First-principles data

According to DFT (r2SCAN), NbOCl₃·H₂O in P2₁ has a crystal density of 2.44 g/cm³ and a cohesive energy of the solid of 4.20 eV/atom.
At the the Hubbard-I limit (on PBEsol, with multiplets scaled to measurement) level, YbNiPF in P4/nmm shows a Hubbard-I f-ion valence of 2.
According to r²SCAN+rVV10, from the Fermi surface, Li4PdPt3 in P-6m2 has a mean free-carrier plasma frequency ω_pl of 6.93 eV.
At the r²SCAN+U level, NiLiF₂ in I4₁/amd shows a crystal density of 4.28 g/cm³ and a decomposition energy ΔE_d (compound minus competing phases) of 433 meV/atom.
According to DFT (r2SCAN), Na₂NO₃I in R32 has a V/N of 19.3 Å³/atom.
At the DFT (r2SCAN) level, Fe₄SrLiP₄ in P4/mmm shows a crystal density of 4.89 g/cm³, a decomposition energy ΔE_d (compound minus competing phases) of 58 meV/atom, a cohesive energy of the solid of 4.16 eV/atom and a DOS at the Fermi level of 0.37 per eV per atom.
According to r²SCAN+rVV10, ordered Na₀.₂₅Li₀.₇₅I in Pca2₁ has an ε_s of 4.7.
According to r²SCAN, from the optical spectrum, LiSnSb2 in R-3m has an intraband plasma energy ħω_p of 5.17 eV.
According to DFT (r2SCAN), Tl3BiAs2 in R3m has a crystal density of 9.33 g/cm³, a decomposition energy ΔE_d (compound minus competing phases) of 56 meV/atom, a cohesive energy of the solid of 2.35 eV/atom and a DOS at the Fermi level of 0.41 per eV per atom.
At the hybrid DFT (HSE06) level, SbBO4 in I-4 shows a calculated E_g (direct) of 4.99 eV.
At the DFT (r2SCAN) level, CaTl2Pb in P4/mmm shows a calculated E_g of 0.00 eV.
According to DFT (r2SCAN), Ba2ZnMoO6 in Fm-3m has a crystal density of 6.62 g/cm³, a decomposition energy ΔE_d (compound minus competing phases) of -6 meV/atom and a cohesive energy of the solid of 5.41 eV/atom.
According to DFT (r2SCAN), Ti4C3N in Pm-3m has a crystal density of 5.04 g/cm³, a decomposition energy ΔE_d (compound minus competing phases) of -2 meV/atom, a cohesive energy of the solid of 7.05 eV/atom and a DOS at the Fermi level of 0.21 per eV per atom.
According to hybrid DFT (HSE06), CrHo₂O₆ in C2/c (remark: 4f levels left out) has a calculated E_g of 2.12 eV.
At the r²SCAN+rVV10, for the best-conducting or the mean polarisation level, BiLi in P4/mmm shows a lowest plasmon energy for the electric field along the most conductive direction or averaged over directions of 4.04 eV.
At the DFT (r2SCAN) level, PbTlHf in P4/nmm shows a crystal density of 12.71 g/cm³, a decomposition energy ΔE_d (compound minus competing phases) of 143 meV/atom, a cohesive energy of the solid of 3.69 eV/atom and a DOS at the Fermi level of 0.54 per eV per atom.
At the DFT (r2SCAN) level, Pb₂NaSbTe₄ in C2/m shows a V/N of 33.5 Å³/atom.
At the r²SCAN+rVV10 level, GeAsP in Pmc2₁ shows a m_e* of 0.50 m_0.
According to hybrid DFT (HSE06), MnPb₄Se₅ in R3̄m has a calculated E_g (direct) of 0.59 eV.
According to DD-r²SCANH, CaS₂C₂N₂ in P4̄m2 has a calculated E_g of 5.73 eV.
According to r²SCAN+rVV10, Hf₅Si₃C in P6₃/mcm has a V/N of 16.4 Å³/atom.
According to DFT (r2SCAN), Ni₃PS₄ in C2 (wavelength: 633, thickness: 200) (remark: only rough, in a semimetal) has a ratio of the second-largest to the largest principal plasma energy of 0.88.
According to r²SCAN with independent particles and HSE06's gap, TiMgF₆ in R3̄ has an ε_∞ (IPA) of 2.25, an Abbe value of 49.2, a difference in optical absorption threshold between polarizations of 0.00 eV and an absorption coefficient at 589 nm of 0.00 per μm.
According to DFT (r2SCAN), NbTiLaO₆ in P2₁/c has an enthalpy of formation of -3.40 eV/atom.
According to DFT (r2SCAN), Pb₃I₂Br₄ in P3̄m1 has a high-frequency dielectric constant of 4.85.
According to rev-vdW-DF2, BeCaAsI in P3̄m1 has a V/N of 24.6 Å³/atom.
According to hybrid DFT (HSE06), KGeP in P6₃mc has a calculated E_g (direct) of 1.62 eV.
At the DFT (r2SCAN) level, VLi₃S₄ in I4̄2m shows a net magnetic moment μ of 0.00 μB per atom.
According to r²SCAN with the coupling to phonons, Ti₅ON₄ in Immm has an electronic heat capacity coefficient γ_el (r2SCAN functional) of 25.68 mJ/(mol K²).
At the DFT (r2SCAN) level, MgNaSbO₄ in Imma shows a crystal density of 4.43 g/cm³, a decomposition energy ΔE_d (compound minus competing phases) of 51 meV/atom and a cohesive energy of the solid of 4.46 eV/atom.
At the DFT (r2SCAN) level, NaKB₂O₄ in C2 shows a V/N of 12.5 Å³/atom.
According to r²SCAN with spin-orbit coupling, Hg₂MgSe₃ in P3m1 has a signed inversion gap at the r2SCAN level (positive if normal, negative if inverted) of 0.05 eV.